{"compound": "cubic manganese monosulfide", "space_group": "Fm-3m", "method": "CHGNet 0.3.0 (machine-learned potential)", "remark": "not the ground state", "V/N [Å3/atom]": 17, "experimental value": "volume = 17.82 Å³/atom (diffraction)"}
{"compound": "HfTiSn2S8", "space_group": "C2/m", "method": "DFT-PBE", "remark": "doubtful: the gap is so narrow that the bands may be crossed or inverted", "calculated minimum direct band gap [eV]": 0.117}
{"compound": "trigonal Hf2TaS5Se", "space_group": "P3m1", "method": "DFT-PBE", "remark": "doubtful: it includes the strain energy of another functional's geometry", "E_form [eV atom⁻¹]": -1.4}
{"compound": "CoFeN2", "space_group": "P-4m2", "system": "+2.4% biaxial strain in the (001) plane", "method": "SCAN", "density of electronic states g(E) within roughly 0.2 eV on either side of the Fermi level [states/eV per atom]": 0.649, "average Fermi velocity [10⁵ m/s]": 3.217}